- LaLuAl₂O₆ (I4̄2m, #121): SevenNet-l3i5 (machine-learned potential) (remark: without LO-TO splitting) highest zone-center phonon 726 cm⁻¹
- K2Be2AsP (P-6m2): DFT-PBEsol (remark: without LO-TO splitting) highest zone-center phonon 588 cm⁻¹
- C15 ScNi₂: SevenNet-l3i5 (machine-learned potential) (remark: without LO-TO splitting) highest zone-center phonon 306 cm⁻¹
- rock salt indium(III) antimonide, -1% uniaxial strain parallel to [111]: PET-MAD-S 1.6 (machine-learned potential) (remark: without LO-TO splitting) highest zone-center phonon 99 cm⁻¹; vs observed: unstrained InSb (zincblende, F-43m): highest zone-centre phonon 179.6 cm⁻¹ (300 K, polarized micro-Raman)
- wurtzite boron phosphide, ε_biax = -0.5% in the (0001) plane: PET-OMat-S (machine-learned potential) (remark: without LO-TO splitting) highest zone-center phonon 808 cm⁻¹; vs observed: unstrained BP (zinc blende, F-43m): highest zone-centre phonon 794 cm⁻¹ (300 K, Raman scattering)
- ordered Si₀.₅Ge₀.₅ (Fm3̄m, #225), in the unit cell of SiSn: DFT-PBEsol (remark: without LO-TO splitting) highest zone-center phonon 86 cm⁻¹; vs observed: Si0.5Ge0.5 (diamond-type random alloy, Fd-3m): highest zone-centre phonon 490 cm⁻¹ (film, 300 K, Raman scattering)
- Zn2STe (P-4m2): rev-vdW-DF2 (remark: without LO-TO splitting) highest zone-center phonon 258 cm⁻¹
- B3PAs2 (Imm2), +0.8% biaxial strain in the (100) plane: DFT-PBEsol (remark: without LO-TO splitting) highest zone-center phonon 759 cm⁻¹
- monoclinic silver(I) carbonate, ε_biax = +3% in the (100) plane: PET-OMAD-S+D3(BJ) (machine-learned potential) (remark: without LO-TO splitting) highest zone-center phonon 1475 cm⁻¹
- Ta₂NbWSe₈ (P1̄, #2): PET-MAD-S 1.6 (machine-learned potential) (remark: without LO-TO splitting) highest zone-center phonon 261 cm⁻¹
- In₃AlP₃Sb (Amm2, #38): DFT-PBE (remark: without LO-TO splitting) highest zone-center phonon 392 cm⁻¹
- Cu₂PbGeS₄ (I4̄, #82), ε_biax = +1.2% in the (001) plane: DFT (r2SCAN) (remark: without LO-TO splitting) highest zone-center phonon 339 cm⁻¹
- HfW4C5 (P-6m2): MACE-MPA-0 (machine-learned potential) (remark: without LO-TO splitting) highest zone-center phonon 666 cm⁻¹
- CoNiSi4 (P4/mmm): DFT (r2SCAN) (remark: without LO-TO splitting) highest zone-center phonon 437 cm⁻¹
- NbSiC₂ (R3m, #160): PET-MAD-S 1.6 (machine-learned potential) (remark: without LO-TO splitting) highest zone-center phonon 762 cm⁻¹
- SiTi (Fm-3m), -1.5% biaxial strain in the (001) plane: DFT-PBE (remark: without LO-TO splitting) highest zone-center phonon 421 cm⁻¹
- TiC₂O₆ (C2, #5): DFT-PBEsol (remark: without LO-TO splitting) highest zone-center phonon 1161 cm⁻¹
- hcp Ag (P63/mmc): PET-OMAD-S (machine-learned potential) (remark: without LO-TO splitting) highest zone-center phonon 171 cm⁻¹
- Ti₂AlCu (P4mm, #99): PET-OMat-S (machine-learned potential) (remark: without LO-TO splitting) highest zone-center phonon 286 cm⁻¹
- B2 RuAl (Pm-3m), +1% uniaxial strain along [111]: DFT-PBE (remark: without LO-TO splitting) highest zone-center phonon 312 cm⁻¹
- gallium(III) phosphide (GaP) (F4̄3m, #216), in the unit cell of InP: DFT-PBE (remark: without LO-TO splitting) highest zone-center phonon 251 cm⁻¹; vs observed: unstrained GaP (zinc blende, F-43m): highest zone-centre phonon 367 cm⁻¹ (Raman spectroscopy)
- Sn₄C₃Ge (Amm2, #38): PET-MAD-S 1.6 (machine-learned potential) (remark: without LO-TO splitting) highest zone-center phonon 574 cm⁻¹
- gallium antimonide (GaSb) (I4̄m2, #119), -2.25% uniaxial strain parallel to [110]: PET-MAD-S 1.6 (machine-learned potential) (remark: without LO-TO splitting) highest zone-center phonon 152 cm⁻¹; vs observed: unstrained GaSb (zinc blende, F-43m): highest zone-centre phonon 225.6 cm⁻¹ (Raman scattering)
- Cs2YAsSe (P-6m2), +2.4% uniaxial strain along [11-20]: DFT-PBEsol (remark: without LO-TO splitting) highest zone-center phonon 227 cm⁻¹